{"formula": "Cs2SrPbSn3", "sg": "Pmn21", "xc": "DFT (r2SCAN)", "formation energy [eV/atom]": -0.4}
{"formula": "Cs2LiMnO4", "sg": "Pmn2_1", "xc": "r2SCAN+U", "computed band gap [eV]": 2.0}
{"formula": "H6La5Mn4Si4", "sg": "I4/mmm", "case": "transition: Néel", "xc": "DFT-PBE", "energy of disordered spins above the order [meV per spin]": 71, "share of their size that disordered spins keep [%]": 89, "change of pressure as the spins disorder [GPa]": -1.2}
{"formula": "CsF6Mn2", "sg": "Imma", "xc": "a test of r2SCAN+U's magnetic order (no splitting calculated)", "mean altermagnetic splitting in HSE06 [eV]": 0.000}
{"formula": "dibarium ferrite (Ba2Fe2O5)", "sg": "I4/mmm", "xc": "r2SCAN+U", "density [g/cm³]": 5.89}
{"formula": "beta-K2SO4-type thallium(I) selenate", "experimental value": "volume 18.91 Å³/atom (diffraction)", "xc": "hybrid DFT (HSE06)", "volume [Å³/atom]": 20}
{"formula": "MoBP", "sg": "P63/mmc", "xc": "DFT (r2SCAN)", "volume [Å³/atom]": 11}
{"formula": "AuCo2Pd2", "sg": "C2/m", "xc": "DFT-PBE", "density [g/cm³]": 12.26, "energy above competing phases [meV/atom]": 126, "cohesive energy [eV/atom]": 4.01, "states at Fermi level [per eV per atom]": 0.93}